First-principles data

At the DFT-PBEsol level, B2 nickel monoaluminide (+1.5% shear deformation between [110] and [001]) shows an average DOS within approximately ±0.2 eV of the Fermi level of 0.412 states/eV per atom, a mean magnitude of the group velocity on the Fermi surface of 7.043 10⁵ m/s, a strain energy of 1.121 meV/atom and a shear stress of 2.019 GPa.

At the DFT (r2SCAN) level, body-centered cubic lithium shows an atomic volume of 21 Å^3/atom. In experiments on it, the volume is 21.63 Å³/atom (293 K, diffraction).

At the hybrid DFT (HSE06) level, orthorhombic TaNb2Cr2Mo [Cmmm] (-2.4% equibiaxial strain in (010)) shows a lowest zone-center optical phonon frequency (negative if imaginary) of 74.99 1/cm.

At the DFT (r2SCAN) level, NaCl-type magnesium selenide (-1.2% [001] uniaxial strain) shows a crystallographic density D_x of 4.233 g/cm3, an average nearest-neighbor distance ⟨d_NN⟩ of 2.699 angstrom, a minimum first-shell distance around Mg of 2.699 angstrom, a largest Mg–ligand distance in the first coordination shell of 2.740 angstrom and an average Poisson strain of 0.285 %. As measured, unstrained MgSe (rock salt, Fm-3m) has a density of 4.21 g/cm³.

According to MACE-MPA-0 (machine-learned potential), orthorhombic In5N2P2As [Imm2] has a θ_D^el of 269.5 K.

According to PBEsol+DMFT, tetragonal gallium niobate (GaNbO4) [I-4] (-1% [110] uniaxial strain) has a theoretical energy band gap of 6.4 eV.

According to DFT (LDA), Au2AgSn2 [P-3m1] has an average DOS within approximately ±0.2 eV of the Fermi level of 0.341 states/eV per atom.

At the rev-vdW-DF2 level, HfNbW2C4 [Pmm2] shows a formation energy from the elements of -0.4 eV atom⁻¹.

At the r2SCAN+SOC level, CaY2Ag2Au [I4mm] shows a formation energy from the elements of -0.5 eV atom⁻¹.

At the HISS level, tetragonal MnCo2Pt [P4/mmm] (remark: without LO-TO splitting) shows a top zone-centre optical mode of 265 1/cm.

According to DFT (r2SCAN), orthorhombic Lu2Zn2Al4SiGe [Amm2] has an average DOS within approximately ±0.2 eV of the Fermi level of 0.457 states/eV per atom.

According to hybrid DFT (HSE06), tetragonal LaTiPt2Al [I-4m2] (constrained to the SrTiPt2Al lattice) has an average DOS within approximately ±0.2 eV of the Fermi level of 0.798 states/eV per atom.